With B3LYP, we obtain for WMoS4 [Pmmn] a theoretical largest energy gap near the Fermi level of 1.950 eV and a theoretical HOMO-LUMO gap of 1.950 eV. In the lab, WMoS4 (alloy, P63/mmc) shows a band gap of 1.4 eV (photoluminescence at ambient conditions).

Calculations on a 2D sheet of rhombohedral CdCl2 [R-3m, #166] (2-layer slab) with HSE06 yield an ionisation energy of 8.88 eV.

With PBE, we obtain for orthorhombic PtSi (010) [Pnma, #62] (9.1 Å thick) a nearest-neighbor distance averaged over all atoms of 2.396 Å, a film thickness measured between the outermost atomic centers of 7.198 Å and a shortest interatomic distance of 2.355 Å.

With PET-OMAD-S (machine-learned potential), we obtain for Ag5CuSn2 [Pm] a bulk modulus B of 96 GPa.